Formula & Space group & Case & Method & Remark & Result & observed \\
\hline
tetragonal MgMoO4 & P4/nbm, No. 125 & - & DFT (PBEsol) & - & median of the optical transition energies 6.247 eV & - \\
In2NBi & P4/nmm & - & SevenNet-l3i5 (machine-learned potential) & - & formation energy from the elements 0.31 eV/atom & - \\
tetragonal CsFeSb & P4/nmm, No. 129 & - & PBEsol+SOC & - & DOS near E_F (about ±0.2 eV) 1.189 states/eV per atom; maximum site-projected spin moment 2.221 Bohr magnetons; largest orbital moment magnitude on any atom 0.107 Bohr magnetons & - \\
GaB3NPAs2 & Cm & - & PBEsol+D3(BJ) & - & hole effective mass (harmonic mean over directions) 0.281 m0 & - \\
Zr3NiO & Cmcm & -0.5% uniaxial strain along [100] & DFT (PBEsol) & - & average volume per atom 15.6 Å³ per atom & - \\
ZrIr & P4/mmm & - & mBEEF & - & average volume per atom 17.3 Å³ per atom & ZrIr (Pm-3m): volume = 18.26 Å³/atom (diffraction) \\
InAlPSb & Pmc21 & - & DFT (r2SCAN) & - & hole effective mass (harmonic mean over directions) 0.285 m0; polycrystalline shear modulus in the Voigt-Reuss-Hill approximation 33.02 GPa; Young's modulus (Voigt–Reuss–Hill average) 84.06 GPa; Poisson's ratio (Hill) 0.273; empirical-model Hv 4.986 GPa & - \\
Sc4BiS3 & Pmmm & - & vdW-DF3-opt1 & - & DOS near E_F (about ±0.2 eV) 0.528 states/eV per atom & - \\
rhombohedral Ga5N2PSb2 & R3m, No. 160 & - & DFT (PBEsol) & - & DOS near E_F (about ±0.2 eV) 0.182 states/eV per atom & - \\
rhombohedral ordered Cd0.75Zn0.25S & R-3m, No. 166 & P = 8 GPa & DFT (PBEsol) & doubtful: the gap is so narrow that the bands may be crossed or inverted & calculated band gap 0.03 eV & - \\
tetragonal Ga2SnTe & I-42d, No. 122 & uniaxial strain ∥ [100]: +3%, transverse dimensions constant & DFT (r2SCAN) & - & average distance from each atom to its closest neighbor 2.682 Å; shortest bond length from Te to its first coordination sphere 2.783 Å; first-shell Te bond distance (max.) 2.792 Å & - \\
tetragonal FeTi2Ga2 & P4/mbm, No. 127 & - & PBEsol+SOC & - & net magnetic moment μ 0.17 μB/atom & - \\
tetragonal ordered Hf0.8Zr0.2Fe & P4/mmm, No. 123 & - & DFT-LDA & - & average volume per atom 14.5 Å³ per atom & - \\
PbSb2S4 & R-3m & - & rev-vdW-DF2 & - & conduction-band effective mass 0.21 m0 & - \\
triclinic Sb2SnTeSe4 & P1, No. 1 & - & DFT (PBEsol) & - & average volume per atom 32.7 Å³ per atom & - \\
orthorhombic Bi2TeO6 & Cmce, No. 64 & P = 3 GPa & PET-OMat-S (machine-learned potential) & - & average volume per atom 13.6 Å³ per atom & - \\